Calculated properties

* Ta2ReMoSe8 (space group P3m1): vdW-DF-cx density of states within about 0.4 eV of the Fermi level 0.530 states/eV per atom, spin polarisation near the Fermi level 5.00 %, largest spin moment on one atom 0.345 μB
* YSc2N3 (space group P-3m1), -1% biaxial strain in the (10-10) plane: LDA density of states within about 0.2 eV of the Fermi level 0.033 states/eV per atom
* Fe4Ni (space group #69), -1% (001) biaxial strain: PBEsol lattice constant a 2.808 Å, lattice constant b 3.865 Å, lattice constant c 19.72 Å, density 8.754 g/cm³, mean distance to the nearest neighbour 2.389 Å, shortest distance from Ni to its first shell of neighbours 2.389 Å
* CoAg (space group #194), non-spin-polarized: PW91+SOC (remark: doubtful) density of states within about 0.4 eV of the Fermi level 2.009 states/eV per atom
* Ca2Cd2SbAsI2 (space group Fmm2), +3.6% shear strain between [001] and [100]: PBE mean distance to the nearest neighbour 2.797 Å, shortest distance from As to its first shell of neighbours 2.567 Å, longest distance from As to its first shell of neighbours 2.863 Å
* Al5GaN6 (space group P31m), -4.5% uniaxial strain along [0001], other dimensions held: PET-OMat-S (machine-learned potential) energy relative to the unstrained cell 25.11 meV/atom, uniaxial stress, positive in tension -16.24 GPa
* Nb2Ru3Co3 (space group #115): PBEsol energy of formation -0.16 eV per atom
* V2TaNbO8 (space group #44), -2.4% uniaxial strain parallel to [010]: PBE volume 11.0 Å³ per atom
* CsAuSe (space group #63): GW (G0W0@PBE) computed band gap 2.74 eV
* 4H-SiC (space group P63mc), +2% uniaxial strain along [0001]: PBE hole mass (harmonic mean over directions) 0.683 m_e, energy relative to the unstrained cell 6.648 meV/atom, uniaxial stress, positive in tension 10.03 GPa [observed: unstrained SiC (4H, P63mc): hole mass 1 m_e (density-of-states)]
* PbSn3O8 (space group #65): HSE06 computed band gap 1.84 eV
* Mg3Zn4S3Se4 (space group #44), -1.5% (001) biaxial strain: vdW-DF-cx volume 23.2 Å³ per atom
* Ta3Mo3C2N (space group P3): SevenNet-l3i5 (machine-learned potential) energy of formation -0.44 eV per atom
* AuGaSeTe (space group #156): PBEsol density of states within about 0.2 eV of the Fermi level 0.212 states/eV per atom, mean Fermi velocity 2.945 10⁵ m/s
* anatase (TiO2): PBE+U volume 11.8 Å³ per atom [observed: volume 11.36 Å³/atom (diffraction)]
* Ga2AlN3 (space group P3m1): LDA volume 10.9 Å³ per atom
* ScZnInO4 (space group R3m), +1% biaxial strain in the (0001) plane: PBE computed smallest direct gap 1.689 eV
* Mg4SnGeSi2N8 (space group P1), -2% uniaxial strain along [001]: HSE06+D3(BJ) computed band gap 4.14 eV
* Ba2CeCu3O7 (space group Pmmm): PBEsol density of states within about 0.4 eV of the Fermi level 0.334 states/eV per atom
* RhNiCu (space group #107): PBE volume 12.5 Å³ per atom
* BaGe (space group #63): PBEsol energy of formation -0.63 eV per atom
* CuBi2 (space group #139): PBE+D3(BJ) (remark: without LO-TO splitting) top optical phonon 108 cm⁻¹
* CoCu (space group P-6m2), -1.6% biaxial strain in the (10-10) plane: PBE computed band gap 0.00 eV
* CrSe (space group P63mc): PET-OMat-S (machine-learned potential) volume 24.6 Å³ per atom [observed: CrSe (P63/mmc): volume 17.69 Å³/atom (diffraction)]
* AuAgCo2In2 (space group #187): PET-OMat-S (machine-learned potential) (remark: not the ground state) lowest optical phonon at the zone centre (negative if imaginary) -49.19 cm⁻¹
* HfZrO4 (space group Pc): LDA lattice constant a 5.014 Å, lattice constant b 4.998 Å, lattice constant c 5.196 Å, density 8.510 g/cm³, mean distance to the nearest neighbour 2.052 Å, β of the conventional cell 90.16 °
* orthorhombic BaTiO3: GW (G0W0@LDA) computed band gap 4.10 eV [observed: BaTiO3 (tetragonal, P4mm): band gap 3.3 eV]
* Co3NiSi8 (space group #65), -0.8% (001) biaxial strain: PBEsol density of states within about 0.4 eV of the Fermi level 0.254 states/eV per atom, energy relative to the unstrained cell 1.839 meV/atom, mean in-plane stress, positive in tension -2.864 GPa
* Ba2TiSnO6 (space group #123), -1% (001) biaxial strain: PBE strain normal to the (001) plane 0.733 %
* MgTaO3 (space group Pm-3m): PBEsol volume 12.5 Å³ per atom
* Mg2CoTa2O8 (space group #15): PBE+U energy of formation -2.98 eV per atom
* InGaN2 (space group #156): GFN1-xTB (tight binding) elastic constant C44 31.31 GPa, Poisson's ratio (Hill average) 0.309, Vickers hardness (empirical estimate) 5.688 GPa, longitudinal speed of sound in a polycrystal 4.813 km/s, transverse speed of sound in a polycrystal 2.529 km/s, elastic Debye temperature 341.6 K